Within MACE-MPA-0 (machine-learned potential), Pt$_7$Ag [Fm-3m] is found to have a v$_L$ (polycrystal) of 3.962 km s⁻¹, a polycrystalline transverse sound velocity of 1.742 km s⁻¹ and a Debye temperature Θ$_D$ from the average sound velocity of 233.7 K.
Within HSE06@PBE, a 2D sheet of S4 Se1 Sn3 Te1 is found to have a calculated band gap of 1.67 eV.
Within TPSS, TiIr [P4/mmm] (uniaxial strain ∥ [001]: -2.4%) is found to have an average volume per atom of 14.8 A^3/atom. Experimentally, unstrained TiIr (P4/mmm) has a volume of 14.74 Å³/atom (diffraction).
CaCoSb$_2$ [P4/nmm] (under 6 GPa pressure) was studied in PBEsol+DMFT, where its largest paramagnetic-state d-shell local moment at long times equals 0.373 μB, its maximum short-time (τ = 0) d-shell moment equals 1.381 μB and its mass enhancement m*/m equals 1.534.
MnRu [Pm-3m] was studied in MGGAC, where its calculated band gap equals 0.00 eV.
Within PBEsol, palladium ditelluride (PdTe$_2$) [P-3m1] (-1.5% equibiaxial strain in (10-10)) is found to have a N(E) within ~0.2 eV of E$_F$ of 0.500 states/eV per atom, an average Fermi velocity of 6.491 10⁵ m/s, a strain energy E$_s$ of 2.773 meV atom⁻¹ and a mean in-plane normal stress in the tension-positive convention of -1.391 GPa.
BaSr$_2$CdTe$_4$ [P2/m] was studied in r²SCAN, where its directionally averaged hole effective mass (harmonic mean) equals 0.356 m0, its Voigt–Reuss–Hill shear modulus equals 11.57 GPa, its Young's modulus (Voigt–Reuss–Hill average) equals 31.16 GPa, its Hill-averaged Poisson ratio equals 0.346 and its v$_L$ (polycrystal) equals 3.075 km s⁻¹.
Within HSE06, YPt5As [P4/mmm] is found to have a calculated band gap of 0.00 eV.
Within RPA@r2SCAN, WO2 [I41/amd] (remark: doubtful: it includes the strain energy of another functional's geometry) is found to have an energy relative to the rutile phase of 101.2 meV atom⁻¹.
BaNi$_2$Ga$_5$ [Immm] was studied in SevenNet-0 (machine-learned potential) (remark: without LO-TO splitting), where its highest-frequency Γ mode without LO–TO splitting equals 275 cm^-1.
Tl$_2$PbGe$_2$Te$_4$ [C2/m] was studied in r²SCAN, where its formation energy equals -0.23 eV/atom.
Within MACE-MPA-0 (machine-learned potential), B4PAsSb2 [Amm2] is found to have an average volume per atom of 15.5 A^3/atom.
Within SevenNet-l3i5+D3(BJ) (machine-learned potential), AcCuF$_6$ [R-3m] (remark: not the ground state; without LO-TO splitting) is found to have a highest-frequency Γ mode without LO–TO splitting of 491 cm^-1.
Sr$_2$HgSn [Pm-3m] was studied in LAK (remark: doubtful: it includes the strain energy of another functional's geometry), where its formation energy equals -0.50 eV/atom.
Zr$_2$ZnN [Cmcm] was studied in r²SCAN, where its calculated band gap equals 0.00 eV.
Ba3SSe2 [P-3m1] (+1% biaxial strain in the (11-20) plane) was studied in GW (G0W0@r2SCAN), where its calculated band gap equals 3.42 eV.
Na₂AgCuTe₂ [P6̄m2] was studied in r²SCAN, where its average volume per atom equals 25.2 A^3/atom.
Mn$_2$Au$_{10}$AlIn [I4/mmm] (magnetic ordering: ferromagnetic) was studied in PBEsol, where its N(E) within ~0.4 eV of E$_F$ equals 0.442 states/eV per atom, its DOS spin polarization near E$_F$ equals -30.81 % and its largest local magnetic moment (spin contribution) equals 3.965 μB.
Within PBEsol, Pd2AgAuZn [Cmcm] is found to have an average volume per atom of 15.1 A^3/atom.
Within rVV10, C10H4F2O2Se [Pnma] is found to have a lowest optical-branch frequency at the BZ center (negative for an imaginary mode) of 20.81 cm^-1.
B20 PtAl [P213] (-0.8% uniaxial strain along [001]) was studied in PET-MAD-S 1.6 (machine-learned potential), where its average volume per atom equals 14.5 A^3/atom.
A15 Zr$_3$Sn was studied in r2SCAN-L, where its formation energy equals -0.35 eV/atom.
ScGe$_2$BiTe$_5$ [R3m] was studied in LDA, where its average volume per atom equals 29.0 A^3/atom.
Within PET-OMat-S (machine-learned potential), Ce2MnIr2 [C2/m] is found to have a formation energy of -0.54 eV/atom.
Within r²SCAN, Ti4GaC3 [P63/mmc] (-1% biaxial strain in the (0001) plane) is found to have an average volume per atom of 11.8 A^3/atom.
Ta4RhFe3 [P4/mmm] (+0.75% shear strain between [100] and [001]) was studied in r²SCAN, where its net spin moment equals 0.52 μ_B/atom.
Within M06-SX, CdZn3O4 [R-3m] is found to have a calculated band gap of 2.20 eV. When CdZn3O4 (alloy, P63mc) is measured, the band gap is 2.46 eV (film, near-band-edge luminescence).
Within mBEEF, PbCdSn2TeSe3 [C2] (remark: doubtful: it includes the strain energy of another functional's geometry) is found to have a relative energy E$_{rel}$ (reference: Pmmm ordering) of -1.127 meV atom⁻¹.
Ti$_5$Al$_2$C$_3$ [R-3m] (uniaxial strain ∥ [11-20]: -1%) was studied in PET-OMAD-S (machine-learned potential), where its average volume per atom equals 12.8 A^3/atom.
Mn$_3$Co$_3$Ni$_2$ [Immm] was studied in r²SCAN, where its N(E) within ~0.2 eV of E$_F$ equals 0.804 states/eV per atom, its DOS spin polarization near E$_F$ equals -33.59 % and its largest local magnetic moment (spin contribution) equals 3.436 μB.
Within r²SCAN, PtTe2 [P-3m1] (+2% biaxial strain in the (0001) plane) is found to have a lattice parameter a of 4.128 Å, a density ρ of 9.558 g/cc, a ⟨d$_{NN}$⟩ of 2.729 Å, a shortest Te–X distance (X in the first shell) of 2.729 Å, a longest Te–neighbour distance in the first coordination sphere of 2.729 Å and a strain perpendicular to the (0001) plane of -3.241 %. As measured, unstrained PtTe2 (CdI2 type (C6), P-3m1) has a = 4.01, c = 5.2 Å. As measured, unstrained PtTe2 (CdI2 type, P-3m1) has a density of 9.8 g/cm³ (single crystal, slightly Pt-deficient, trace S, hydrostatic weighing).
Within LDA, rhombohedral graphite (carbon) [R-3m] (uniaxial strain ∥ [11-20]: -0.75%) is found to have an average volume per atom of 8.3 A^3/atom. Experimentally, unstrained C (R-3m) has a volume of 8.74 Å³/atom (diffraction).